Benchmark for β-NaFeO2

Volume
- calculated, PBE0: 13.61 Å³/atom
- calculated, AM05: 13.49 Å³/atom
- calculated, DFT-PBE: 13.82 Å³/atom
- calculated, DFT (LDA): 12.59 Å³/atom
- calculated, revPBE+D3: 13.59 Å³/atom
- calculated, DFT-PBEsol: 13.27 Å³/atom
- calculated, MS2: 13.42 Å³/atom
- calculated, vdW-DF-cx: 13.5 Å³/atom
- calculated, optB86b-vdW: 13.45 Å³/atom
- calculated, DFT-r2SCAN: 13.44 Å³/atom
- calculated, vdW-DF2: 14.15 Å³/atom
- calculated, PBE+D3: 13.46 Å³/atom
- calculated, DFT-HSE06: 13.63 Å³/atom
- calculated, vdW-DF3-opt2: 13.39 Å³/atom
- experiment: 13.60 Å³/atom (diffraction)

Néel temperature
- calculated, DFT-r2SCAN: 923 K
- experiment: 723 K (β, weak ferromagnetism sets in at same temperature)

Formation energy
- calculated, BLYP: -1.7 eV/atom
- calculated, DFT (LDA): -1.637 eV/atom
- calculated, DFT-PBEsol: -1.513 eV/atom
- calculated, rVV10: -1.664 eV/atom
- calculated, BEEF-vdW, with its ensemble's spread: -1.593 eV/atom
- calculated, HSEsol: -1.81 eV/atom
- calculated, DFT-r2SCAN: -1.796 eV/atom
- calculated, PBE0: -1.807 eV/atom
- calculated, optB88-vdW: -1.724 eV/atom
- calculated, MS2: -1.57 eV/atom
- calculated, r2SCAN+rVV10: -1.81 eV/atom
- calculated, DFT-PBE: -1.526 eV/atom
- calculated, DFT-HSE06: -1.797 eV/atom
- calculated, vdW-DF2: -1.849 eV/atom
- experiment: -698.3 kJ/mol, or -1.809 eV/atom (formation enthalpy, orthorhombic, 298 K)

Density
- calculated, PBE+U: 3.27 g/cm³
- calculated, r2SCAN+rVV10: 3.47 g/cm³
- calculated, r2SCANh: 3.43 g/cm³
- calculated, DFT-PBE: 3.33 g/cm³
- calculated, r2SCAN+U: 3.39 g/cm³
- calculated, PBE0: 3.38 g/cm³
- calculated, DFT-HSE06: 3.38 g/cm³
- calculated, DFT-r2SCAN: 3.42 g/cm³
- calculated, r2SCAN+U+rVV10: 3.43 g/cm³
- experiment: 3.36 g/cm³ (β, orthorhombic, calculated from X-ray cell)